Computed values

Ga8Se5Te2S, two-dimensional crystal / HSE06@PBE / ionization energy: 6.07 eV
rhombohedral GaAlPSb [R3m], (11-20) surface, slab thickness = 6.1 Å / PBE (remark: doubtful) / work function: 4.62 eV
orthorhombic BeNi3Al2 [Cmmm], (0 1 0) surface, slab thickness = 18.0 Å / MACE-MPA-0 (machine-learned potential) / surface energy: 1.54 J/m2
monoclinic CoPdSi2 [P21/m], (0 1 0) surface, slab thickness = 6.6 Å / PBE / surface energy: 1.74 J/m2
rhombohedral Pb4SnSe3Te2 [R3m], (11-20) surface, slab thickness = 4.5 Å / PBE / ionization energy: 4.80 eV
trigonal PbCdSnTe3 [P3m1], (11-20) surface, slab thickness = 4.4 Å / r2SCAN / mean distance to the nearest neighbour: 2.909 Å / distance between the film's outermost nuclei: 2.631 Å / shortest distance between two atoms: 2.854 Å
ε-W2C, B_i[0] center, cell size N_atoms = 27 / PBE / density of states within about 0.4 eV of the Fermi level: 0.516 states/eV per atom
monoclinic TaWSi4 [C2/m] / PBEsol / lattice constant a: 8.612 Å / lattice constant b: 3.231 Å / lattice constant c: 6.474 Å / density: 9.488 g/cm³ / mean distance to the nearest neighbour: 2.632 Å / β of the conventional cell: 112.0 °
tetragonal Sr2ScVO6 [I4/m] / PBEsol / lattice constant a: 5.525 Å / lattice constant c: 7.908 Å / density: 5.051 g/cm³ / mean distance to the nearest neighbour: 2.040 Å / mean distance from Sr to its 12 nearest neighbours: 2.780 Å
orthorhombic Ru5Ni [Pmn21], (1 0 0) surface, slab thickness = 4.1 Å / PET-OMat-S (machine-learned potential) / surface energy: 2.87 J/m2
CdZn3O4 [Cm] / PBE+D3(BJ) / energy of formation: -1.34 eV/atom
orthorhombic La3Al11 [Immm] / r2SCAN / lattice constant a: 4.430 Å / lattice constant b: 10.07 Å / lattice constant c: 13.14 Å; vs measured: a = 4.431 Å (diffraction, on the paper's own axes)
cubic MnZn [Pm-3m] / PBEsol / lattice constant a: 2.940 Å / density: 7.858 g/cm³ / mean distance to the nearest neighbour: 2.547 Å / shortest distance between two atoms: 2.547 Å; vs measured: a = 3.07 Å (diffraction)
PtSeTe [P3m1] / rev-vdW-DF2 / energy of formation: -0.37 eV/atom
tetragonal SiRu [P4/mmm], Pt_Ru center, (001)-oriented, in-plane biaxial strain of -0.8%, 1 of 16 sites doped / PBEsol / lattice constant a: 2.886 Å / lattice constant c: 2.950 Å / mean distance from the doped site to its 8 nearest neighbours: 2.571 Å / change in volume per atom: 0.850 %
monoclinic Al2PAs [Cm] / PBE / volume: 22.2 Å³/atom